Simulation summary

formula & space group & system & method & remark & result & measured \\
\hline
rhombohedral K1 Sc1 Se2 & R-3m, rhombohedral & (11-20) slab, 9.9 Å film & DFT-r2SCAN & - & electron affinity 2.91 eV & - \\
tetragonal In5 La1 Mn1 & P4/mmm, tetragonal & - & DFT (LDA) & - & density of states within about 0.4 eV of the Fermi level 0.589 states/eV per atom; spin polarisation near the Fermi level -22.51 %; largest spin moment on one atom 3.586 μB & - \\
tetragonal Au1 Ir2 Zn3 & P4/mmm, tetragonal & (101) slab, 11.6 Å film & optPBE-vdW & - & density of states within about 0.2 eV of the Fermi level 0.449 states/eV per atom & - \\
trigonal Ge2 S1 Se7 Sn2 & P3m1, trigonal & neutral tin self-interstitial, 36-atom cell & rev-vdW-DF2 & - & density of states within about 0.4 eV of the Fermi level 0.338 states/eV per atom & - \\
monoclinic F4 Hg1 Na2 & C2/m, monoclinic & - & DFT-PBEsol & - & computed smallest direct gap 2.681 eV & - \\
orthorhombic Al9 Nb1 Ti2 & Immm, orthorhombic & (001) slab, 17.2 Å film & HSE12s & - & computed band gap 0.00 eV & - \\
CaY2Se4 & Imma & (110) surface, 14.5 Å film & DFT-PBEsol & - & computed smallest direct gap 1.357 eV & - \\
monoclinic Mn1 Se4 Sn1 & C2/m, monoclinic & sheet, 2 layers & optB86b-vdW & - & work function 5.81 eV & - \\
hexagonal Ag6 Al1 Mg1 & P-6m2, hexagonal & neutral missing silver atom (site 1 of 2), 24-atom cell, from the pure elements & DFT-PBEsol & - & defect formation energy 0.92 eV & - \\
tetragonal K2 Sc1 Te8 Y1 & P422, tetragonal & - & WC & doubtful: it includes the strain energy of another functional's geometry & energy of formation -0.87 eV/atom & - \\
rhombohedral F6 In1 Li2 Na1 & R3, rhombohedral & neutral missing lithium atom (site 2 of 2), 40-atom cell, from the pure elements & DFT-r2SCAN & - & defect formation energy 7.55 eV & - \\
monoclinic Ag1 F4 Pd1 & P21/c, monoclinic & - & SevenNet-l3i5 (machine-learned potential) & - & shear modulus (Hill average) 12.31 GPa; Young's modulus (Hill average) 33.23 GPa; Poisson's ratio (Hill average) 0.349; longitudinal speed of sound in a polycrystal 3.100 km/s; transverse speed of sound in a polycrystal 1.491 km/s; elastic Debye temperature 204.7 K & - \\
Heusler NbNi2Sn & - & - & r2SCAN+rVV10 & - & energy of formation -0.22 eV/atom & - \\
tetragonal Au1 Ba2 Pd4 Sn3 & P-4m2, tetragonal & - & DFT-r2SCAN & - & density of states within about 0.4 eV of the Fermi level 0.508 states/eV per atom & - \\
orthorhombic Al4 Co1 Pt1 Ru2 & Cmmm, orthorhombic & - & BEEF-vdW & - & density of states within about 0.4 eV of the Fermi level 0.437 states/eV per atom; spin polarisation near the Fermi level 0.36 %; largest spin moment on one atom 0.307 μB & - \\
IrCo7Ni2 & C2/m & (100) surface, 6.2 Å film & DFT-PBEsol & - & mean distance to the nearest neighbour 2.394 Å; distance between the film's outermost nuclei 4.874 Å; shortest distance between two atoms 2.370 Å & - \\
tetragonal Ga2 Mo1 Ti3 & P4/mmm, tetragonal & (110) slab, 4.5 Å film & DFT-PBEsol & - & work function 4.63 eV & - \\
monoclinic Ag1 O3 Sb1 & C2/m, monoclinic & arsenic substituting for antimony, 1 in 6 & DFT-PBEsol & - & computed gap between filled and empty levels 0.098 eV & - \\
tetragonal Sb4 V5 & I4/m, tetragonal & molybdenum substituting for vanadium (12-fold site), 1 in 15 & r2SCAN+SOC & - & density of states within about 0.4 eV of the Fermi level 0.676 states/eV per atom & - \\
AlBiO4 & Cmmm & (100) surface, 13.0 Å film & DFT-r2SCAN & - & mean distance to the nearest neighbour 1.935 Å; distance between the film's outermost nuclei 12.15 Å; shortest distance between two atoms 1.829 Å & - \\
HfZr2TiN4 & P3m1 & neutral Hf-on-Ti antisite, 32-atom cell & r2SCAN+rVV10 & - & density of states within about 0.4 eV of the Fermi level 0.270 states/eV per atom & - \\
orthorhombic O2 Pb1 & Pnma, orthorhombic & (100) slab, 16.3 Å film & WC & doubtful & work function 7.02 eV & - \\
TaSi2 & P3212 & Be substituting for Si, 1 in 18 & DFT-HSE06 & - & substitution energy 0.50 eV & - \\
monoclinic Ag3 Cl5 & C2/m, monoclinic & - & DFT-PBEsol & - & energy of formation -0.44 eV/atom & - \\
hexagonal Mg1 Ni3 & P63/mmc, hexagonal & - & DFT (LDA) & - & net moment 0.26 μB/atom & - \\
monoclinic Al2 Co3 Cu8 Pt1 & Pm, monoclinic & - & DFT-r2SCAN & - & net moment 0.40 μB/atom & - \\
tetragonal Au4 Pt1 Y5 & P4/mmm, tetragonal & (110) slab, 10.0 Å film & DFT-r2SCAN & - & mean distance to the nearest neighbour 2.928 Å; distance between the film's outermost nuclei 7.772 Å; shortest distance between two atoms 2.806 Å & - \\
orthorhombic Cs2 H2 Pd1 & Pnnm, orthorhombic & (001) slab, 16.3 Å film & r2SCAN+SOC & - & electron affinity 0.94 eV & - \\
La4YGa5 & P4/mmm & (101) surface, 10.8 Å film & HSE12s & doubtful: it includes the strain energy of another functional's geometry & surface energy 1.19 J/m2 & - \\
cubic Mn3 Pt1 & Pm-3m, cubic & (111) slab, 4.1 Å film & PBEsol+DMFT & - & computed band gap 0.00 eV & bulk Mn3 Pt1 (cubic L1_2, Pm-3m): band gap = 0 eV (metallic, no gap) \\
tetragonal Cu1 Rh1 Ti1 & I4mm, tetragonal & neutral oxygen interstitial, 27-atom cell & TASK & - & density of states within about 0.4 eV of the Fermi level 0.499 states/eV per atom & - \\
monoclinic Ge7 Si6 Sn1 & Cm, monoclinic & bismuth substituting for germanium (site 7 of 7), 1 in 21 & r2SCAN+SOC & doubtful & substitution energy 1.82 eV & - \\